| Formula | Space group | Case | lab value | Method | Remark | Result |
|---|---|---|---|---|---|---|
| Cu2Sb-type Fe2As | - | - | volume 13.10 Å³/atom (diffraction) | DFT-PBE | - | volume per atom 13.0 A^3/atom |
| Sc2InGaO6 | R3 | R3 order with 12% unlike pairs | - | PW91 | doubtful: it includes the strain energy of another functional's geometry | E_f -2.62 eV per atom |